Within vdW-DF-C09, Ge1 S1 Sn1 Te1 (No. 123) (at 8 GPa) (remark: doubtful: so small a gap may close between the k-points) is found to have a calculated band gap Eg of 0.06 eV.

Experimentally, unstrained CuZr2 (I4/mmm) has a band gap of 0 eV (a metal, no gap). CuZr2 (C2/m) (-1.2% biaxial strain in the (010) plane) was studied in r2SCAN+rVV10, where its calculated band gap Eg equals 0.00 eV.

When Sr3Ti2O7 (I4/mmm) is measured, the band gap is 3.14 eV (powder, UV-visible diffuse reflectance). Ruddlesden–Popper Sr3Ti2O7 (No. 139) was studied in LAK, where its calculated band gap Eg equals 2.45 eV.

MgAl2O4 spinel was studied in HSE06@PBE, where its calculated band gap Eg equals 7.08 eV.

Within LDA, Cs2 N2 Se1 Zn3 (No. 191) is found to have a calculated band gap Eg of 0.28 eV.

Within r2SCAN+rVV10, Ge2 Te5 Ti2 (No. 164) (+1.5% equibiaxial strain in (11-20)) is found to have a calculated band gap Eg of 0.00 eV.

In experiments on unstrained Ga1 In1 O3 (β-Ga2O3 type, C2/m), the band gap is 3.3 eV (approximate). Ga1 In1 O3 (No. 161) (-0.8% equibiaxial strain in (0001)) was studied in PBE0, where its calculated band gap Eg equals 4.20 eV.

O1 Pt1 S1 (No. 156) was studied in LDA, where its calculated band gap Eg equals 0.51 eV.

Within PBE0@PBE, a sheet of Al6Se5S is found to have a calculated band gap Eg of 3.44 eV.

As1 Li3 (No. 194) (same cell size and shape as Li3Sb) was studied in GW (G0W0@PBEsol), where its calculated band gap Eg equals 1.42 eV.

Al1 Cr2 Nb1 S6 (No. 146) was studied in LAK, where its calculated band gap Eg equals 0.00 eV.

Within PBE0, Al3 As1 P2 (No. 156) (-1.5% uniaxial deformation along [0001]) is found to have a calculated band gap Eg of 2.81 eV.

Within r2SCAN+rVV10, Ag2CuSn (Pmm2) is found to have a calculated band gap Eg of 0.00 eV.

Within LDA, vacancy-ordered double perovskite Rb2TiCl6 is found to have a calculated band gap Eg of 2.04 eV.

Within PBE, Ag1 Li5 O2 S1 (No. 123) (-0.75% uniaxial deformation along [100]) is found to have a calculated band gap Eg of 2.57 eV.

O1 Ta1 Te1 (No. 65) was studied in PBEsol, where its calculated band gap Eg equals 0.00 eV.

Within HSE06, Pb5SeTe4 (R-3m) is found to have a calculated band gap Eg of 0.99 eV.

As measured, I1 K1 (Fm-3m) has a band gap of 6.3 eV. I1 K1 (No. 225) was studied in HSE06@PBE, where its calculated band gap Eg equals 4.83 eV.

Within LDA, C2 Hf1 Ta1 (No. 10) (same cell size and shape as TiTaC2) is found to have a calculated band gap Eg of 0.00 eV.

Cu1 S2 Sn1 (No. 99) (at 2 GPa) was studied in rVV10, where its calculated band gap Eg equals 0.00 eV.

Experiment gives Mg1 O4 Zn3 (alloy, P63mc) a band gap of 3.83 eV (film, optical absorption). Within HSE06@PBE, Mg1 O4 Zn3 (No. 156) (-1% equibiaxial strain in (0001)) is found to have a calculated band gap Eg of 3.00 eV.

In the lab, Hf1 O2 (monoclinic, P21/c) shows a band gap of 5.7 eV. Within HSE06, Hf1 O2 (No. 205) is found to have a calculated band gap Eg of 5.56 eV.

Within rev-vdW-DF2+U, Cd1 O2 Zn1 (No. 123) (+3.6% equibiaxial strain in (100)) is found to have a calculated band gap Eg of 0.00 eV.

Within GW (G0W0@PBE), Ga1 N3 Y2 (No. 139) is found to have a calculated band gap Eg of 1.16 eV.

Within r2SCAN, Bi1 K1 Mn1 (No. 129) is found to have a calculated band gap Eg of 0.93 eV.

Within HSE06@PBE, Si1 Sn1 (No. 216) (-3% equibiaxial strain in (111)) is found to have a calculated band gap Eg of 0.78 eV.

Within PBEsol, Al6 Nb1 Ta2 (No. 21) is found to have a calculated band gap Eg of 0.00 eV.

Cd1 Ga2 O6 Pb1 (No. 148) (at 3 GPa) was studied in HSE06, where its calculated band gap Eg equals 2.57 eV.

Within PBE, Te3MoO12 (Im-3m) is found to have a calculated band gap Eg of 0.46 eV.

Si1 W1 (No. 187) was studied in AM05, where its calculated band gap Eg equals 0.00 eV.

Within PBE0@PBE, In2AlP2As (I-4m2) is found to have a calculated band gap Eg of 2.23 eV.

Within r2SCAN, Hf8 N5 (No. 115) (under uniaxial strain of +3.6% in the [001] direction, other dimensions fixed) is found to have a calculated band gap Eg of 0.00 eV.